First-principles data

HSE06 run on K3MgIn3Cl8 in R-3m finished: theoretical band gap = 4.0 eV
r²SCAN+rVV10 run on Ta3NbS8 in R-3m finished: reflectance (450 nm) = 20 %, reflectance (550 nm) = 42 %, reflectance (633 nm) = 48 %, reflectance (650 nm) = 48 %
r²SCAN+rVV10 run on tetragonal indium selenide (In₂Se₅) in I4/m finished: shear modulus = 19.4 GPa, Young's modulus = 47.3 GPa, Poisson ratio = 0.22, density = 5.49 g/cm³, hydrostatic bulk modulus = 27.3 GPa, universal anisotropy index = 0.82
HSE06 run on low-temperature 4H-strontium manganite finished: theoretical least direct gap = 3.55 eV; vs measured: SrMnO3 (4H hexagonal perovskite, P63/mmc): band gap = 2.5 eV (film, UV-Vis transmission)
r²SCAN+U shifted to the HSE06 gap run on triclinic lithium scandium vanadium oxide (Li₃Sc₂VO₆) in P-1 finished: refractive index at long wavelengths = 1.94, electronic permittivity = 3.77, refractive index at 589 nm = 1.98, birefringence at long wavelengths = 0.149, birefringence at 589 nm = 0.163, Abbe number = 36
r²SCAN+rVV10 run on Rb3Sn2I5Br2 in I4/mmm finished: energy above hull = 79 meV/atom, cohesive energy = 2.79 eV/atom, density = 3.87 g/cm³, formation energy with spin-orbit coupling = -1.139 eV/atom
HSE06 run on tetragonal rubidium vanadium oxide (Rb₂V₃O₈) in P4bm finished: sizes of the largest moments within atomic spheres (V) = 0.68 μB
r2SCAN run on Sr3CuAg in C2/m finished: interband ε2 (0.5 eV) = 79, interband ε2 (0.75 eV) = 44, interband ε2 (1 eV) = 25, interband ε2 (1.25 eV) = 17, interband ε2 (1.5 eV) = 12, interband ε2 (2 eV) = 7.3